First-principles data

| Crystal | Symmetry | System | Method | Volume [Å³ per atom] | expt. |
|---|---|---|---|---|---|
| ScCoIr2B2 | No. 66 | +2% biaxial strain in the (010) plane | HSE06 | 12.2 | - |
| LaHfAs2 | R-3m | - | rev-vdW-DF2 | 24.0 | - |
| GaB2As3 | No. 119 | - | LDA | 15.9 | - |
| Hg3ZnSeTe3 | Pmm2 | +0.8% biaxial strain in the (001) plane | r²SCAN | 32.3 | - |
| Sc2SiTe | R-3m | +2% biaxial strain in the (10-10) plane | HSE06 | 23.6 | - |
| CuPb2As3 | No. 9 | -1.5% biaxial strain in the (010) plane | PBEsol | 26.6 | - |
| InGeCrF6 | No. 143 | -0.75% uniaxial strain along [11-20] | rVV10 | 16.4 | - |
| MgScIrPt | P4mm | - | rSCAN | 16.1 | - |
| SrO4 | No. 15 | - | LDA | 11.5 | - |
| SrY2P | R-3m | - | PBEsol | 32.2 | - |
| NbW2Mo9 | No. 71 | +1.5% biaxial strain in the (010) plane | r²SCAN+SOC | 16.1 | - |
| ordered Mg1.5Hg0.5PbS3 | No. 156 | - | B3PW91 | 27.2 | - |
| AgCuSb | No. 216 | - | PBEsol | 19.0 | - |
| VCoSi | No. 216 | +2.4% biaxial strain in the (001) plane | PET-OMat-S (machine-learned potential) | 13.7 | unstrained VCoSi (Pnma): volume = 12.23 Å³/atom (293 K, diffraction) |
| TaNbAu | No. 129 | - | LDA | 17.0 | - |
| BaLa2Cd | No. 99 | - | r²SCAN | 38.5 | - |
| rock-salt InSb | No. 225 | - | PET-OMAD-S (machine-learned potential) | 27.4 | InSb (F-43m): volume = 34.12 Å³/atom (diffraction) |
| ordered Cs0.5K0.5HS | No. 6 | - | r²SCAN | 27.7 | - |
| Ca2IrH5 | I4mm | - | MS1 | 12.0 | - |
| 3C-SiC | F-43m | +1.5% biaxial strain in the (110) plane | GFN1-xTB (tight binding) | 11.5 | unstrained SiC (F-43m): volume = 10.35 Å³/atom (diffraction) |
| Cu3VS4 | No. 215 | - | HSE06 | 18.1 | volume = 19.59 Å³/atom (diffraction) |
| WAl | Pm-3m | - | r²SCAN+D3(BJ)-ATM | 14.9 | - |
| Nb8Ni3Ru | No. 12 | -1% biaxial strain in the (001) plane | PBEsol | 15.3 | - |
| BVO4 | No. 141 | - | LDA | 7.7 | - |